{"compound": "Co2La2CSi2", "space_group": "C2/m", "method": "DFT (r2SCAN)", "average distance from the Co site to the atoms in its nearest-neighbour shell [angstrom]": 1.777}
{"compound": "HfGeO4", "space_group": "Cmmm", "method": "DFT (r2SCAN)", "ΘD (elastic) [K]": 593.0}
{"compound": "Mg2GeO4", "space_group": "I4/mmm", "system": "at 16 GPa", "method": "r2SCANh", "calculated minimum vertical band gap [eV]": 5.683, "expt.": "Mg2GeO4 (spinel, Fd-3m): optical gap 5.1 eV (film, spectroscopic ellipsometry)"}
{"compound": "Pt3Rh", "space_group": "Pm-3m", "system": "-1.2% biaxial strain in the (001) plane", "method": "vdW-DF-cx", "volume [A^3/atom]": 14.6}
{"compound": "CCl2F2", "space_group": "Fdd2", "system": "at 3 GPa", "method": "r2SCAN+D3(BJ)", "volume [A^3/atom]": 16.0}
{"compound": "Sr3V2O8", "space_group": "R-3m", "system": "-1.5% uniaxial strain along [1-100]", "method": "DFT (r2SCAN)", "calculated energy gap [eV]": 4.03, "expt.": "unstrained Sr3V2O8 (R-3m): optical gap 3.75 eV (powder, diffuse reflectance edge)"}
{"compound": "sulvanite (VCu3S4)", "method": "MVS", "orientationally averaged effective hole mass (harmonic average) [m0]": 0.754}
{"compound": "Sc2SiO5", "space_group": "Pnma", "method": "LAK", "calculated energy gap [eV]": 4.95}
{"compound": "CoFe3Si4", "space_group": "R3", "system": "+1.2% biaxial strain in the (0001) plane", "method": "DFT (PBEsol)", "cell parameter a [angstrom]": 6.296, "cell length c [angstrom]": 7.594, "mass density [g/cm3]": 6.474, "mean nearest-neighbour (NN) spacing [angstrom]": 2.275, "smallest first-neighbour distance of iron [angstrom]": 2.279, "longest Fe bond length in the first coordination shell [angstrom]": 2.741}
{"compound": "Ti2CeB2", "space_group": "I4/mmm", "method": "revTPSS", "remark": "doubtful: it includes the strain energy of another functional's geometry", "formation energy per atom [eV/atom]": -0.28}
{"compound": "Fe2S3", "space_group": "C2/m", "method": "hybrid DFT (HSE06)", "remark": "doubtful: the cell isn't fully relaxed", "magnetization M [μ_B/atom]": 1.20}
{"compound": "ordered Si0.5Sn0.5", "space_group": "P3m1", "method": "DFT (LDA)", "calculated minimum vertical band gap [eV]": 0.250}
{"compound": "MoNiF6", "space_group": "R-3", "method": "PBEsol+SOC", "calculated energy gap [eV]": 0.00}
{"compound": "Sn3Au2In2", "space_group": "I4/mmm", "method": "PET-OMat-S (machine-learned potential)", "VRH shear modulus G [GPa]": 5.08, "polycrystalline Young's modulus (Hill) [GPa]": 14.74, "polycrystalline Poisson's ratio ν (Hill average)": 0.450, "speed of sound (longitudinal, polycrystalline) [km s⁻¹]": 2.442, "polycrystalline shear wave velocity [km s⁻¹]": 0.735, "ΘD (elastic) [K]": 85.60}
{"compound": "Au8Ag", "space_group": "I4/mmm", "method": "hybrid DFT (HSE06)", "calculated energy gap [eV]": 0.00}
{"compound": "C4O6", "space_group": "P21/c", "method": "rVV10", "remark": "doubtful", "orientationally averaged effective hole mass (harmonic average) [m0]": 5.090}